Simulation summary

| Formula | Symmetry | Case | Method | Remark | Result | observed |
|---|---|---|---|---|---|---|
| cubic KBi2 | Fd-3m, #227 | biaxially strained by +1.2% in the (001) plane | DFT-PBEsol | - | calculated band gap 0.00 eV | unstrained KBi2 (Fd-3m): band gap 0 eV (a metal, no gap) |
| hexagonal Cu6ZnGe | P-6m2, #187 | biaxially strained by -0.8% in the (0001) plane | DFT-PBE | - | near-Fermi-level density of states (DOS, window half-width ≈ 0.2 eV) 0.296 states/eV per atom | - |
| cubic HgTi3 | Pm-3m, #221 | - | MACE-MPA-0 (machine-learned potential) | - | ΔH_f -0.04 eV atom⁻¹ | - |
| orthorhombic Ba2SrTi3O9 | Cmmm, #65 | -1.2% uniaxial deformation along [010] | MACE-MPA-0+D3(BJ) (machine-learned potential) | - | average volume per atom 12.5 Å³ per atom | - |
| tetragonal MnCo3Fe8O16 | P-4m2, #115 | - | PBE+U | - | maximum local spin moment 4.480 μ_B | - |
| WSSe | - | sheet, isotropic in-plane strain of +1.6% | HSE06@PBE | doubtful | conduction band minimum below the vacuum level 4.07 eV | - |
| trigonal TiSi4C5 | P3m1, #156 | - | DFT-PBEsol | - | ΔH_f -0.19 eV atom⁻¹ | - |
| monoclinic Hf2Ti2NbN5 | Cm, #8 | - | DFT-PBEsol | - | ΔH_f -1.82 eV atom⁻¹ | - |